* monoclinic Cu2In2S3Se in C2, No. 5: PET-MAD-S 1.6+D3(BJ) (machine-learned potential) average volume per atom 21.6 Å3/atom
* VTe2, sheet, on the lattice of WTe2: GGA-PBE largest local spin magnetic moment μ_spin 1.010 Bohr magnetons
* sulvanite-type copper tantalum selenide in P-43m, No. 215, ε_[111] = +1.6%, uniaxial: LDA+U calculated Eg (direct) 2.114 eV
* monoclinic TiPtS2Se2 in C2/m, No. 12: rVV10 average volume per atom 21.4 Å3/atom
* monoclinic ZrCl4 (zirconium chloride) in P2/c, No. 13: DFT-LDA calculated Eg (direct) 3.240 eV
* AgCuCl2 in P3m1, +2.4% biaxial strain in the (0001) plane: MACE-MPA-0+D3(BJ) (machine-learned potential) average volume per atom 22.4 Å3/atom
* hexagonal K4GeCS6 in P-62m, No. 189: GGA-PBE me* 1.14 m0
* trigonal ordered Si0.5Ge0.5 in P3m1, No. 156: GGA-PBEsol lattice parameter a 3.921 angstrom, lattice parameter c 12.87 angstrom, volumetric mass density 3.903 g/cc, mean nearest-neighbour distance 2.394 angstrom
* ε-indium(II) selenide, +1% biaxial strain parallel to (0001): PBE+D3(BJ) (remark: doubtful: the gap is so narrow that the bands may be crossed or inverted) calculated Eg (direct) 0.134 eV; vs observed: unstrained InSe (P-6m2): band gap = 1.31 eV (4 K, near-band-edge photoluminescence peak)
* monoclinic Ta2O5 (ditantalum pentoxide) in Cm, No. 8, +0.75% [001]/[010] shear strain: GGA-PBEsol me* 2.39 m0
* w-boron nitride, (0001) in-plane biaxial strain of +3%, no out-of-plane cell relaxation: HSEsol calculated Eg (direct) 9.291 eV; vs observed: BN (hexagonal (h-BN), P63/mmc): smallest direct gap = 6.4 eV (film, 300 K, photocurrent spectroscopy)
* orthorhombic Ge2N2O in Cmc2_1, No. 36: GGA-PBE ΔEf -0.48 eV/atom
* tetragonal Sr3Zr3In2C2 in P-4m2, No. 115: DFT-LDA ΔEf -0.15 eV/atom
* Bi2O2Se in I4/mmm, +4.5% uniaxial strain along [001], other dimensions held: GGA-PBEsol strain-induced change in total energy 12.68 meV/atom, applied uniaxial stress (σ > 0 for tension) 5.024 GPa
* SiSn in P63mc: GGA-PBE ΔEf 0.17 eV/atom
* SrNiMnAs2 in I-4m2: GGA-PBEsol average volume per atom 18.6 Å3/atom
* orthorhombic LuYAl2O6 in Imm2, No. 44: GGA-PBEsol me* 0.78 m0
* monoclinic WMo3S3Te5 in Pm, No. 6, pressure: 1 GPa: rev-vdW-DF2 largest Te–ligand distance in the first coordination shell 2.741 angstrom, volume change -2.538 %
* PbO, sheet: GGA-PBEsol electron affinity χ 2.05 eV
* NbW2S5Se, freestanding sheet: GGA-PBE electronic density of states near the Fermi level (within about 0.2 eV) 0.382 states/eV per atom
* orthorhombic SrTiNi2Zn in Amm2, No. 38: PET-OMat-S (machine-learned potential) average volume per atom 18.8 Å3/atom
* rhombohedral La2FeGaO6 in R-3, No. 148: GGA-PBEsol (remark: doubtful) me* 3.55 m0
* LiNbO3 in C2/m, +1.6% uniaxial strain along [100], other dimensions held: GGA-PBEsol (remark: doubtful) me* 2.43 m0
* tetragonal Ag4SrSe2I2 in P4/mmm, No. 123: HSE06@PBE calculated band gap 1.94 eV
* orthorhombic Cd3SSe2 in Immm, No. 71: r²SCAN ΔEf -0.68 eV/atom
* Cd5HgSe3Te3 in Cm, -0.5% uniaxial strain along [100]: DFT-LDA strain-induced change in total energy 0.080 meV/atom, applied uniaxial stress (σ > 0 for tension) -0.185 GPa
* orthorhombic InAlPAs in Pmm2, No. 25: r²SCAN calculated band gap 1.37 eV
* monoclinic SnGe2SiO8 in C2/m, No. 12, -1% biaxial strain parallel to (001): rigid-ion Morse (force field) strain-induced change in total energy 3.033 meV/atom, mean in-plane stress σ∥ (positive = tensile) -5.064 GPa
* orthorhombic In2GaP3 in Imm2, No. 44, ε_[010] = -0.8%, uniaxial: PBEsol+D3 average volume per atom 23.2 Å3/atom
* monoclinic SnGeSiN4 in Pm, No. 6, -1% biaxial strain parallel to (100): GGA-PBE largest Si–ligand distance in the first coordination shell 1.828 angstrom, lattice strain Δd/d0 of the (100) planes 0.735 %
* cubic PtSi (platinum monosilicide) in F-43m, No. 216: PW91 electronic density of states near the Fermi level (within about 0.2 eV) 0.415 states/eV per atom, average electron speed at the Fermi level 9.374 10⁵ m/s
* hexagonal WRu in P-6m2, No. 187: DFT-LDA average volume per atom 14.2 Å3/atom